Compound, Space group, Method, Remark, Modulus of rigidity [GPa], Young's modulus [GPa], Poisson ratio (ν), Crystal density [g/cc], K [GPa], Universal anisotropy index A^U, experimental value
GaLaNi₂P, P4/nmm, DFT-r2SCAN, -, 61.2, 159, 0.30, 7.35, 130, 0.41, -
Ba4CaCu2O6(CO3), Amm2, DFT-r2SCAN, "Its Cu is formally divalent, but has no moment here. Opposed spins weren't tried, and may lie lower and have a far wider gap, so this state and its values may be false", 35.5, 93.1, 0.31, 5.33, 81.5, 1.7, -
Ca2Rh3PdSn4, P-4m2, DFT-r2SCAN, -, 12.4, 35.6, 0.44, 7.46, 92.2, 1.8, -
Sr4GeP, P4/mmm, DFT-r2SCAN, -, 19.8, 49.8, 0.26, 3.65, 34.1, 1.2, -
IrPd₃Ti₈, P4/mmm, DFT-r2SCAN, -, 70.4, 184, 0.31, 7.86, 160, 0.77, -
C22H12N6NiS4, P-1, r2SCAN+rVV10, -, 5.7, 15.1, 0.34, 1.72, 13.5, 8.5, -
P₂Ru₂Y, I4/mmm, DFT-r2SCAN, -, 107, 266, 0.24, 7.54, 167, 0.31, -
BaGe₂NiSn, I4mm, DFT-r2SCAN, -, 40.0, 101, 0.26, 6.91, 70.5, 0.12, -
BaRh3Sn2, P6/mmm, DFT-r2SCAN, -, 61.2, 156, 0.27, 8.98, 109, 0.21, -
double perovskite IrLa₂LiO₆, -, DFT-r2SCAN, -, 51.3, 133, 0.29, 7.72, 102, 0.88, -
BiIn₃O₈Sr₂, R3m, DFT-r2SCAN, -, 28.2, 77.2, 0.37, 6.35, 97.6, 0.83, -
HfO₆TeZn, P3̄1c, DFT-r2SCAN, -, 49.0, 131, 0.34, 7.28, 128, 1.6, -
F₂FeO₄PSr, P2₁/c, r2SCAN+U, -, 43.3, 113, 0.30, 4.19, 90.6, 0.54, -
Cu4AgBi, F-43m, DFT-r2SCAN, -, 38.9, 105, 0.35, 10.5, 113, 0.07, -
Ag₄LaY, Cmmm, DFT-r2SCAN, -, 22.0, 60.0, 0.36, 8.02, 71.2, 1.1, -
germanium(II) selenide, R3m, DFT-r2SCAN, -, 21.3, 52.0, 0.22, 5.28, 22.8, 5.0, "GeSe (Pnma): density = 5.6 g/cm³, bulk modulus = 37.9 GPa"
CuSrTe₃Y, Cmcm, r2SCAN+rVV10, -, 12.7, 34.8, 0.37, 5.87, 43.3, 44, -
Ca₃RhZn, Pmmn, DFT-r2SCAN, -, 12.8, 33.8, 0.33, 3.62, 29.8, 6.8, -
C4H6Ag2Mo4N6O13, P-1, r2SCAN+rVV10, -, 15.7, 41.4, 0.32, 3.95, 32.2, 4.5, -
PtRhSr, Imma, DFT-r2SCAN, -, 59.2, 154, 0.30, 11, 128, 0.17, -
CoHfP, Pnma, DFT-r2SCAN, -, 131, 329, 0.25, 11.1, 220, 0.11, -
Co₂CuLa₂, Immm, DFT-r2SCAN, -, 20.1, 55.0, 0.37, 7.63, 69.6, 1.8, -
ordered Ni₇Ga₀.₅Al₀.₅, P4/mmm, DFT-r2SCAN, -, 98.7, 256, 0.30, 8.83, 209, 0.85, -
BaInZn, P6₃/mmc, DFT-r2SCAN, -, 19.4, 48.3, 0.25, 5.65, 29.5, 0.93, -
pyrite-type zinc(II) fluoride, -, DFT-r2SCAN, -, 48.8, 130, 0.34, 5.44, 132, 0.02, "ZnF2 (P42/mnm): shear modulus = 39.4 GPa; ZnF2 (rutile, P42/mnm): Poisson's ratio = 0.341 (298 K, Hill average of single-crystal constants, ultrasonic pulse), bulk modulus = 109.57 GPa (298 K, isothermal, Hill average of single-crystal constants, ultrasonic pulse); ZnF2 (tetragonal, P42/mnm): density = 4.84 g/cm³"
Al₂MgRh₄Y, P4/mmm, DFT-r2SCAN, -, 74.3, 193, 0.30, 7.93, 160, 0.10, -
wurtzite-derived N₃PZn₂, -, DFT-r2SCAN, -, 105, 266, 0.27, 5.40, 195, 0.08, -
double perovskite Ca₃O₆Re, -, DFT-r2SCAN, -, 62.0, 160, 0.29, 5.23, 128, 0.15, -
MgO₁₅V₆, Cm, r2SCAN+U, -, 41.5, 105, 0.27, 3.52, 62.0, 1.2, -
AgRu₃Sc₄, R3̄m, DFT-r2SCAN, -, 57.6, 151, 0.31, 7.22, 135, 0.14, -
K2AuSb, Cmcm, r2SCAN+rVV10, -, 9.4, 24.5, 0.31, 5.01, 20.0, 2.4, -
Ba2Cd, I4/mmm, r2SCAN+rVV10, -, 9.1, 22.8, 0.25, 4.66, 15.2, 0.29, -